First-principles data

HSE06 predicts that Zn$_{2}$Mg$_{3}$STe$_{4}$ (R3m, No. 160) has a formation energy from the elements of -0.87 eV atom⁻¹.
PBEsol+DMFT predicts that SnNbS$_{2}$Se$_{2}$ (C2/m, No. 12) has a max. long-lived d moment (PM state) of 0.215 μ_B, a highest instantaneous on-site magnetic moment of the d electrons of 1.681 μ_B and a quasiparticle mass renormalization of 1.138.
HSE06 gives Bi$_{3}$Ag$_{2}$Au$_{4}$ (C2/m, No. 12) an average volume per atom of 22.2 A^3/atom.
SCAN predicts that IrRbAsO$_{6}$ (P312, No. 149) has a DOS near E$_{F}$ (about ±0.2 eV) of 0.323 states/eV per atom, a spin polarization near E$_{F}$ of 64.51 % and a largest local magnetic moment (spin contribution) of 1.309 μ_B.
PET-MAD-S 1.6 (machine-learned potential) predicts that In$_{2}$BAs$_{3}$ (I4/mmm, No. 139) has an average volume per atom of 20.3 A^3/atom.
r2SCAN gives ZrZnCu$_{2}$S$_{4}$ (Pmn2$_{1}$, No. 31) a theoretical band gap of 1.46 eV.
PBEsol gives V$_{7}$NbB$_{8}$ (C2, No. 5) (biaxially strained by +1% in the (001) plane) a DOS near E$_{F}$ (about ±0.4 eV) of 0.364 states/eV per atom, an E(ε) − E(0) of 4.078 meV/atom and a ⟨σ$_{∥}$⟩ (tension positive) of 6.909 GPa.
PET-OMat-S (machine-learned potential) gives Al$_{2}$ZnNi$_{5}$ (Cmmm, No. 65) a B$_{0}$ of 170 GPa.
SevenNet-l3i5 (machine-learned potential) predicts that Ti$_{2}$Tl$_{2}$O$_{7}$ (C2/m, No. 12) has an average volume per atom of 15.1 A^3/atom.
PBEsol predicts that Al$_{2}$FePd$_{6}$ (Fmmm, No. 69) has a formation energy from the elements of -0.54 eV atom⁻¹.
MACE-MPA-0 (machine-learned potential) gives Sn$_{2}$Ag$_{6}$Ca (P4/mmm, No. 123) an average volume per atom of 22.1 A^3/atom.
r2SCAN predicts that Zn$_{5}$La (F-43m, No. 216) has a density ρ of 6.994 g cm⁻³, a mean NN distance of 2.843 angstrom, an a-axis length of 7.619 angstrom and an avg. 1NN shell distance (Zn site) of 2.894 angstrom.
r2SCAN predicts that SnSrSe$_{2}$ (P4/mmm, No. 123) has a formation energy from the elements of -1.39 eV atom⁻¹.
LDA predicts that PbAu$_{7}$ (Fm-3m, No. 225) (remark: doubtful) has a DOS near E$_{F}$ (about ±0.2 eV) of 0.345 states/eV per atom.
rev-vdW-DF2 gives Lu2CCl2 (R-3m) (-1% uniaxial strain along [1-100]) (remark: doubtful) an effective mass of electrons of 0.44 m0.
HSE06+BSE gives K5AgO2Se (P4/mmm) (-2% uniaxial strain along [001]) an E$_{b}$ (lowest direct exciton) of 1.333 eV.
In experiments on CO2 (Pa-3) at ambient pressure, the volume is 14.82 Å³/atom (150 K, diffraction). rVV10 gives carbon dioxide (Pa-3, No. 205) (at 4 gigapascals) an average volume per atom of 11.6 A^3/atom.
PET-OMat-S (machine-learned potential) gives Mo$_{2}$Nb$_{4}$Si$_{3}$Ge (Cm, No. 8) a formation energy from the elements of -0.48 eV atom⁻¹.
r²SCAN+rVV10 gives TiRh2Al5 (Cm) a formation energy from the elements of -0.56 eV atom⁻¹.
r2SCAN predicts that Sc4TaNbCo6 (I4/mmm) has a second-order elastic constant C$_{13}$ of 71.87 GPa, a second-order elastic constant C$_{33}$ of 232.2 GPa, a second-order elastic constant C$_{44}$ of 71.90 GPa, a largest local magnetic moment (spin contribution) of 1.332 μ_B, a Poisson's ratio (Hill) of 0.262 and an isotropic aggregate V$_{P}$ of 5.536 km/s.
When unstrained Bi3Se4 (R-3m) is measured, the volume is 29.67 Å³/atom (diffraction). GFN1-xTB (tight binding) predicts that Bi$_{3}$Se$_{4}$ (R-3m, No. 166) (biaxially strained by -1% in the (0001) plane) (remark: doubtful: it relaxed to a cell whose proportions differ from the given one's by over 8%) has an average volume per atom of 25.7 A^3/atom.
r²SCAN+rVV10 predicts that C$_{5}$H$_{12}$Cl$_{2}$N$_{2}$Pd (P2$_{1}$2$_{1}$2$_{1}$, No. 19) (remark: doubtful: two programs disagree under rVV10) has a shortest center-to-vertex distance in the Cl coordination polyhedron of 2.312 angstrom.
PBEsol gives BiAg$_{3}$O$_{4}$ (I-42m, No. 121) an average volume per atom of 16.8 A^3/atom.
MS-B86bl predicts that Y$_{5}$Ge$_{2}$O$_{12}$ (C2/m, No. 12) has a DOS near E$_{F}$ (about ±0.4 eV) of 0.648 states/eV per atom.
HSE06 gives Fe$_{8}$Si (I4/mmm, No. 139) (without spin polarization) a theoretical band gap of 0.00 eV.
r2SCAN predicts that CsCr5Se8 (C2/m) (at 0.5 GPa) has a largest local magnetic moment (spin contribution) of 3.190 μ_B.
r2SCAN predicts that MgPb3SnTe5 (R-3m) (R3m order with 14% unlike pairs) has an average volume per atom of 32.7 A^3/atom.
PBEsol gives Hf5ZrZn2O2 (Amm2) (at 4 GPa) a DOS near E$_{F}$ (about ±0.2 eV) of 0.634 states/eV per atom.
PET-OMAD-S (machine-learned potential) gives GaPdLa (P-6m2, No. 187) (remark: doubtful: it relaxed to a cell whose proportions differ from the given one's by over 8%; without LO-TO splitting) a highest optical phonon frequency at Γ of 175 cm⁻¹.
r2SCAN predicts that Ta4Mo3 (I4/mmm) has an average volume per atom of 16.9 A^3/atom.
r2SCAN predicts that Au$_{2}$PtMn (P4/mmm, No. 123) (remark: not the ground state) has a B$_{0}$ of 170 GPa.
HSE06 predicts that Ti$_{2}$SiGeO$_{8}$ (Pmma, No. 51) has a density ρ of 4.764 g cm⁻³, a mean NN distance of 1.862 angstrom, an a-axis length of 6.284 angstrom, a b of 2.838 angstrom, a lattice constant c of 12.68 angstrom and a mean Ti-site bond distance (CN = 6) of 1.939 angstrom.